Simulation summary

The (11-20) surface of CuPt-ordered In2SbAs in R3m (8.9 Å film) was studied in GGA-PBEsol, where its surface energy per unit area equals 0.4 J/m2.
tetragonal Mg2Pr in I41/amd, #141 was studied in PET-OMat-S (machine-learned potential), where its cell volume per atom equals 28 Å3/atom. Measurements on Mg2Pr (Fd-3m) find a volume of 27.33 Å³/atom (diffraction).
Within GGA-PBE, a tetragonal IrPd2NiGe2(001) slab in P-4m2, #115 (d_slab = 12.7 Å) (remark: doubtful: it includes the strain energy of another functional's geometry) is found to have a surface energy per unit area of 1.2 J/m2.
Within GGA-PBEsol, half-Heusler titanium cobalt antimonide in F-43m, #216 is found to have a calculated lowest direct band-gap energy E_dir of 1.762 eV.
orthorhombic AlBN2 in Pmc21, #26 was studied in PBE+D2 (remark: doubtful: it includes the strain energy of another functional's geometry), where its energy relative to the composition-weighted average of AlN and BN in their P63mc forms equals 249.2 meV per atom.
Within PET-OMat-S (machine-learned potential), cubic VNiSi in F-43m, #216 is found to have an enthalpy of formation of -0.4 eV per atom.
Within rSCAN, an orthorhombic GaAl4As5(100) slab in Imm2, #44 (d_slab = 8.0 Å) is found to have an electron affinity (EA) of 4.2 eV.
Sb incorporated on the Cd sublattice in a sheet of cadmium dichloride (CdCl2) (doped with 14.3% antimony) was studied in r²SCAN, where its calculated width of the largest electronic gap close to EF equals 2.915 eV and its calculated energy gap between occupied and unoccupied states equals 1.065 eV.
Within r2SCAN+D3(BJ), a two-dimensional crystal of rhombohedral BiSbSTe2 in R3m, #160 (2 monolayers) (remark: doubtful) is found to have an electron affinity (EA) of 3.9 eV.
Within GGA-PBEsol, a trigonal Ga2PSb(11-20) slab in P3m1, #156 (d_slab = 4.1 Å) is found to have an electron affinity (EA) of 3.9 eV.
Within GGA-PBEsol, Cu2InAlO4 in P-6m2 is found to have an enthalpy of formation of -1.6 eV per atom.
Within GGA-PBEsol, tetragonal Hf4Sn2SiGeO16 in P-4m2, #115 (remark: doubtful: the cell and its end members may not have kept one structure) is found to have an energy relative to the composition-weighted average of Hf2SnSiO8 and Hf2SnGeO8 in their I-4m2 forms of 1.035 meV per atom.